First-principles data

At the DFT (LDA) level, γ-TiAl [P4/mmm] (at 15 GPa) shows a DOS within ~0.2 eV of EF of 0.825 states/eV per atom and a mean carrier speed at the Fermi energy of 4.020 10⁵ m/s.
According to r2SCAN+SOC, NbAlC [No. 129] has a DOS within ~0.2 eV of EF of 0.446 states/eV per atom.
According to PBE+D4, hcp Cd [No. 194] (pressure: 4 GPa) has a DOS within ~0.2 eV of EF of 0.262 states/eV per atom and a mean carrier speed at the Fermi energy of 12.18 10⁵ m/s.
At the DFT (LDA) level, TiRuNiSi₂ [No. 119] shows a DOS within ~0.2 eV of EF of 0.565 states/eV per atom.
At the DFT-PBEsol level, delta′-NbN shows a DOS within ~0.2 eV of EF of 0.200 states/eV per atom, a mean carrier speed at the Fermi energy of 4.770 10⁵ m/s, a directionally averaged bare plasma frequency of 3.476 eV, a free-carrier plasma energy in the ab plane of 3.245 eV, a c-axis Drude plasma frequency of 3.898 eV and an orientationally averaged ρλ figure of merit of 20.73 10⁻¹⁶ Ω m². Measurements on NbN (Fm-3m) find a plasma energy of 7.17 eV (film, 295 K, Drude-Lorentz fit to published optical spectra), a plasma energy of 9.15 eV (film, Drude-Lorentz fit to a published dielectric function) and a plasma energy of 10.6 eV (film, ellipsometry).
At the DFT-PBEsol level, D022 VAl₃ (+1% (001) biaxial strain) (remark: doubtful) shows a DOS within ~0.2 eV of EF of 0.213 states/eV per atom.
According to DFT-PBEsol, Pd [No. 225] has a DOS within ~0.2 eV of EF of 2.121 states/eV per atom, a mean carrier speed at the Fermi energy of 2.953 10⁵ m/s, a Voigt–Reuss–Hill shear modulus of 53.05 GPa, an E_VRH of 146.4 GPa, a stiffness matrix element C11 of 244.9 GPa and a stiffness matrix element C12 of 182.8 GPa. Experimentally, it has a shear modulus of 46.15 GPa (cubic, 298 K), a Young's modulus of 117 GPa (99.5% purity), a C11 of 227.1 GPa (cubic, single crystal) and a C12 of 176.1 GPa (fcc, 0 K).
According to DFT-PBEsol, TiCd [No. 129] (+3% (001) biaxial strain) has a DOS within ~0.2 eV of EF of 0.766 states/eV per atom, a mean carrier speed at the Fermi energy of 3.077 10⁵ m/s, a directionally averaged bare plasma frequency of 3.965 eV, a free-carrier plasma energy in the ab plane of 3.976 eV, a c-axis Drude plasma frequency of 3.943 eV and an orientationally averaged ρλ figure of merit of 13.96 10⁻¹⁶ Ω m².